compound	symmetry	case	theory	remark	result	expt.
BiIn3Te6	P21/m	-	DFT (LDA)	doubtful: it includes the strain energy of another functional's geometry	heat of formation -0.21 eV/atom	-
Sc3Zr	P63/mmc	(0001) surface, 7.6 Å film	hybrid DFT (HSE06)	doubtful: it includes the strain energy of another functional's geometry	surface formation energy 1.47 J/m2	-
monoclinic Al₂InMnS₈Zn₂	C2/m	-	DFT (r2SCAN)	-	average distance between In and its 6 nearest neighbours 2.574 Å; average distance between Al and its 6 nearest neighbours 2.429 Å	-
D03 Fe3Ga	Fm-3m	V substituting for Ga, 1 in 8	DFT (r2SCAN)	doubtful	substitution energy -0.52 eV	-
VPt<sub>3</sub>	Pm-3m, No. 221	lutetium-for-vanadium substitution (Lu<sub>V</sub>), 1/8 substitution	DFT (r2SCAN)	-	substitution energy -2.08 eV	-
Hg<sub>3</sub>ZrS<sub>2</sub>Cl<sub>6</sub>	P2<sub>1</sub>/c, No. 14	neutral vacancy on the zirconium sublattice (V<sub>Zr</sub>), vs. pure elements, 48 atoms/cell	hybrid DFT (HSE06)	doubtful: it includes the strain energy of another functional's geometry	formation energy E<sub>f</sub> 13.19 eV	-
HfFeGe	P4/nmm	(001) surface, 6.2 Å film	DFT-PBEsol	-	IP 3.47 eV	-
Sc4GaAlN2	P-6m2	-	DFT-PBEsol	without LO-TO splitting	highest Γ-point phonon frequency 474 1/cm	-
delta-Al<sub>3</sub>Ni<sub>2</sub>	-	iron-for-nickel substitution (Fe<sub>Ni</sub>), 1/18 substitution	r2SCAN+rVV10	-	substitution energy 1.67 eV	-
PdCuSn<sub>2</sub>	P-3m1, No. 164	-	r2SCAN+SOC	doubtful: it includes the strain energy of another functional's geometry	heat of formation -0.24 eV/atom	-
Ca<sub>2</sub>Ir<sub>4</sub>ZnGa<sub>3</sub>	P-4m2, No. 115	aluminum-for-gallium substitution (Al<sub>Ga</sub>) (5-fold site), dopant: Al, 16.7%	DFT-PBEsol	-	electronic DOS in a window of about ±0.4 eV centered on the Fermi energy 0.399 states/eV per atom	-
Y<sub>6</sub>BS<sub>5</sub>	C2/m, No. 12	-	DFT-PBEsol	-	electronic DOS in a window of about ±0.4 eV centered on the Fermi energy 0.316 states/eV per atom	-
Zr<sub>2</sub>AuAg	P4mm, No. 99	neutral carbon in an interstitial position (C<sub>i</sub>), calculated in a cell of 32 atoms	DFT (r2SCAN)	-	maximum host-atom displacement Δr<sub>max</sub> 0.465 Å	-
Co<sub>5</sub>Pd	P-3m1, No. 164	(10-10)-oriented surface, thickness t = 8.8 Å	DFT-PBEsol	-	theoretical energy gap 0.00 eV	-
Mg<sub>3</sub>Zn<sub>4</sub>O<sub>7</sub>	C2/m, No. 12	neutral magnesium-on-zinc antisite (Mg<sub>Zn</sub>) (site 1 of 2), vs. pure elements, 42 atoms/cell	PBEsol+D3(BJ)	doubtful: it includes the strain energy of another functional's geometry	formation energy E<sub>f</sub> -2.99 eV	-
SrPo	Fm-3m	(001) surface, 13.5 Å film	v2-sregTM	-	EA 2.68 eV	-
Cs<sub>2</sub>CaCl<sub>2</sub>I<sub>2</sub>	I4/mmm, No. 139	(100)-oriented surface, thickness t = 5.4 Å	DFT-PBEsol	-	surface formation energy 0.17 J/m2	-
NbCoGe	P63mc	(11-20) surface, 8.0 Å film	DFT (r2SCAN)	-	mean nearest-neighbour (NN) spacing 2.359 Å; film thickness measured between the outermost atomic centers 6.319 Å; shortest interatomic distance 2.295 Å	-
Ti<sub>3</sub>Nb	Amm2, No. 38	(010)-oriented surface, thickness t = 7.9 Å	DFT-PBEsol	-	theoretical energy gap 0.00 eV	bulk Ti3Nb (phase not stated): band gap = 0 eV (a metal, no gap)
Ag<sub>2</sub>FeSnSe<sub>4</sub>	Pmn2<sub>1</sub>, No. 31	-	DFT (r2SCAN)	-	lattice constant a 8.217 Å; cell length b 7.379 Å; c-axis lattice parameter 6.943 Å	-
ScTaGa	P4/nmm, No. 129	silicon-for-gallium substitution (Si<sub>Ga</sub>), 1/8 substitution	DFT (LDA)	doubtful: it includes the strain energy of another functional's geometry	substitution energy -0.71 eV	-
TaMoS3Se	R3m	-	r2SCAN+D3(BJ)	-	lattice constant a 3.282 Å; c-axis lattice parameter 36.85 Å	-
K<sub>2</sub>HgCl<sub>4</sub>	C2/m, No. 12	-	HSEsol	-	theoretical direct gap E<sub>g</sub>,dir 4.077 eV	-
Y<sub>6</sub>SiTe<sub>3</sub>S<sub>2</sub>	C2/m, No. 12	(010)-oriented surface, thickness t = 12.2 Å	DFT (r2SCAN)	-	mean nearest-neighbour (NN) spacing 2.832 Å; film thickness measured between the outermost atomic centers 10.85 Å; shortest interatomic distance 2.702 Å	-
VRuMo<sub>2</sub>O<sub>10</sub>	P4, No. 75	-	hybrid DFT (HSE06)	-	electronic DOS in a window of about ±0.4 eV centered on the Fermi energy 0.056 states/eV per atom; spin polarization around the Fermi energy 1.46 %; largest local magnetic moment (spin contribution) 0.773 μB	-
BaMg	-	(101)-oriented film, t ≈ 12 Å, outermost Ba atoms replaced with Ca	v2-sregTM	-	electronic DOS in a window of about ±0.2 eV centered on the Fermi energy 0.964 states/eV per atom	-
BiAs2S4	P1	Te substituting for As (site 4 of 4), 1 in 8	rev-vdW-DF2	-	cell spin magnetic moment 0.998 μB; largest local magnetic moment (spin contribution) 0.249 μB	-
Pb<sub>8</sub>Se<sub>3</sub>Te<sub>4</sub>S	Pm, No. 6	-	DFT-PBEsol	-	optical transition energy (median) 2.100 eV; enthalpy of mixing ΔH<sub>mix</sub> from the P2/m end members Pb<sub>8</sub>Se<sub>3</sub>Te<sub>5</sub> and Pb<sub>8</sub>Se<sub>3</sub>S<sub>5</sub> 15.95 meV per atom	-
B20 cobalt monosilicide	-	tungsten-for-cobalt substitution (W<sub>Co</sub>), 1/16 substitution	hybrid DFT (HSE06)	-	theoretical energy gap between occupied and unoccupied states 0.000 eV	-
Ca<sub>2</sub>MgRh<sub>2</sub>	C2/m, No. 12	-	PBEsol+DMFT	-	long-time d-shell moment in the paramagnet (maximum over sites) 0.048 μB; maximum short-time (τ = 0) d-shell moment 0.940 μB; quasiparticle mass enhancement 1.075	-
HfNbTi2C4	Cm	(010) surface, 6.3 Å film	r2SCAN+D3(BJ)-ATM	-	surface formation energy 3.85 J/m2	-
HfS3	P21/m	Ru substituting for S (site 2 of 3), 8.33% Ru	hybrid DFT (HSE06)	-	theoretical maximum bandgap in the neighbourhood of the Fermi energy 1.219 eV; theoretical energy gap between occupied and unoccupied states 1.219 eV; cell spin magnetic moment 2 μB; largest local magnetic moment (spin contribution) 1.281 μB	undoped HfS3 (monoclinic P2_1/m, P21/m): band gap = 2.45 eV (single crystal, UV-VIS absorption)